First-principles data

Compound & Space group & System & Functional & Remark & Result & measured \\
\hline
Cd$_{5}$S$_{3}$Te$_{2}$ & No. 8 & Br dopant on a Te site, 1 in 6 & PET-OMat-S (machine-learned potential) & - & substitution energy E$_{sub}$ -0.4 eV & - \\
FrLiHgS$_{2}$ & No. 119 & - & HSE & doubtful: it includes the strain energy of another functional's geometry & formation enthalpy -0.9 eV/atom & - \\
CaVB$_{4}$ & No. 191 & Mn dopant on a vanadium site, 1 in 4 & optB88-vdW & doubtful: it includes the strain energy of another functional's geometry & substitution energy E$_{sub}$ 1.6 eV & - \\
Ca2AsI & R-3m & - & AM05 & - & calculated energy gap 1.7 eV & - \\
Cu4Hg2Si2Te5S3 & P1 & - & PET-MAD-S 1.6+D3(BJ) (machine-learned potential) & - & bulk modulus B$_{0}$ 54 GPa & - \\
Co$_{4}$GaAl$_{3}$ & No. 47 & - & r²SCAN & - & cell volume per atom 11 Å3/atom & - \\
Ru$_{4}$Pt$_{3}$ & No. 139 & (1 1 0) facet, 7.6 Å film & r²SCAN & - & work function φ 5.2 eV & - \\
LiLuSTe & P3m1 & - & AM05 & - & electron effective mass m* 0.80 mₑ & - \\
Pt$_{2}$AuCu & No. 166 & - & EAM (force field) & - & Voigt–Reuss–Hill shear modulus 44.26 GPa; E$_{VRH}$ 123.8 GPa; C$_{11}$ 316.2 GPa; C$_{12}$ 195.4 GPa; C$_{13}$ 157.4 GPa; C$_{33}$ 225.9 GPa & - \\
ScInN$_{2}$ & No. 156 & - & GGA-PBEsol & - & mean high-frequency relative permittivity 6.949; polarization-averaged long-wavelength refractive index 2.636 & - \\
CaTiN$_{2}$ & No. 59 & - & r²SCAN & - & a 3.634 angstrom; cell parameter along the b axis 3.904 angstrom; unit-cell parameter c 7.530 angstrom & a = 3.613, b = 3.937, c = 7.542 Å (293 K, diffraction, on the paper's own axes) \\
Cs3RbK2Sb2 & P3m1 & - & GGA-PBEsol & - & a 6.147 angstrom; unit-cell parameter c 11.67 angstrom; density 3.506 g/cm³; average nearest-neighbour interatomic distance 3.704 angstrom; minimum distance between any two atoms 3.549 angstrom & - \\
Hf5CuSb3 & P63/mcm & neutral Hf vacancy (7-fold site), 36-atom cell, from the pure elements & PET-OMat-S (machine-learned potential) & - & E$_{f}$ 1.5 eV & - \\
TiW & No. 59 & - & GGA-PBEsol & - & near-Fermi-level density of states (DOS, window half-width ≈ 0.4 eV) 1.215 states/eV per atom & - \\
H$_{2}$Cd$_{2}$O$_{3}$ & No. 164 & sheet, 2 layers & HSE06+D3 & - & z$_{max}$ − z$_{min}$ of the atomic positions 14.60 angstrom; average layer spacing d$_{avg}$ 7.724 angstrom & - \\
FeIr$_{2}$Pd & No. 160 & (11$\bar{2}$0) facet, 8.1 Å film & GGA-PBEsol & - & surface energy 2.8 J m⁻² & - \\
BaRh$_{2}$In$_{9}$ & No. 191 & - & HISS & - & near-Fermi-level density of states (DOS, window half-width ≈ 0.4 eV) 0.186 states/eV per atom & - \\
Sr$_{2}$MgAu$_{4}$Ge$_{3}$ & No. 115 & Ni dopant on an Au site (site 1 of 3), 1 in 16 & r²SCAN & - & a 4.441 angstrom; unit-cell parameter c 10.89 angstrom; average distance from the dopant site to its 4 nearest neighbors 2.430 angstrom; relative change in volume per atom -1.165 % & - \\
Ag3PS4 & Pmn21 & Bi substituting for P, 1 in 4 & HSE & doubtful: it includes the strain energy of another functional's geometry & substitution energy E$_{sub}$ 1.9 eV & - \\
ScZr$_{2}$Co & No. 62 & (1 0 0) facet, 15.4 Å film & r²SCAN & - & near-Fermi-level density of states (DOS, window half-width ≈ 0.2 eV) 1.162 states/eV per atom & - \\
CaPt3P & I4mm & (100) surface, 4.0 Å film & r²SCAN & - & near-Fermi-level density of states (DOS, window half-width ≈ 0.2 eV) 0.456 states/eV per atom & - \\
Cd$_{2}$HgZn$_{2}$Se$_{5}$ & No. 160 & (11$\bar{2}$0) facet, 8.3 Å film & LDA & - & CBM depth below vacuum 4.5 eV & - \\
Y$_{5}$Ir$_{2}$O$_{12}$ & No. 12 & - & HSE & doubtful: the cell isn't fully relaxed & calculated energy gap 0.3 eV & - \\
CsRbMgFeH$_{6}$ & No. 156 & - & LDA & - & electron effective mass m* 1.07 mₑ & - \\